First-principles data

Task: estimate the SevenNet-0 (machine-learned potential) result for BaPdAgGa (#160).
Answer: incompressibility 48 GPa

Task: estimate the MACE-MPA-0 (machine-learned potential) result for Ag6Bi2SC4O16 (#203).
Answer: lowest zone-centre optic mode frequency (negative when imaginary) -86.91 cm^-1

As measured, unstrained C (diamond, Fd-3m) has a hole mass of 0.75 m_e (Hall effective mass).
Q: What does vdW-DF2 give for carbon (#12) (-1% uniaxial strain parallel to [100])?
A: The hole effective mass (harmonic mean over directions) is 0.554 m0, the E_strained − E_unstrained is 2.095 meV per atom and the uniaxial tensile stress (negative in compression) is -10.42 GPa.

Q: What does SevenNet-0 (machine-learned potential) give for Ti4FePd3 (#123)?
A: The formation energy from the elements is -0.57 eV/atom.

In the lab, NiTi (P21/m) shows a volume of 13.70 Å³/atom (diffraction).
Q: What does PET-OMat-S (machine-learned potential) give for NiTi (#157)?
A: The mean atomic volume is 13.6 Å^3/atom.

Task: estimate the DFT (PBEsol) result for TiV3In2C2 (#156).
Answer: electronic density of states near the Fermi level (within about 0.2 eV) 0.596 states/eV per atom

Task: estimate the PET-OMat-S (machine-learned potential) result for Hf2Ga3 (Cmcm) (remark: without LO-TO splitting).
Answer: top zone-centre optical mode 296 cm^-1

Task: estimate the DFT (PBEsol) result for Tl3Ga5C6 (Pm).
Answer: mean atomic volume 15.3 Å^3/atom

Q: What does MACE-MPA-0 (machine-learned potential) give for RhCo6Pt (#187)?
A: The incompressibility is 216 GPa.

Experimentally, C12H12N2Te2 (P-1) at ambient pressure has a volume of 11.63 Å³/atom (93 K, diffraction).
Q: What does HSE06+D3(BJ) give for C12H12N2Te2 (#2) (pressurized to 4 GPa)?
A: The mean atomic volume is 9.2 Å^3/atom.

Task: estimate the DFT (PBEsol) result for Zn5S3Se2 (#8).
Answer: CBM effective mass 0.13 m0

Task: estimate the rev-vdW-DF2 result for GaAs5 (Cc) (at 4 GPa).
Answer: theoretical energy band gap 0.00 eV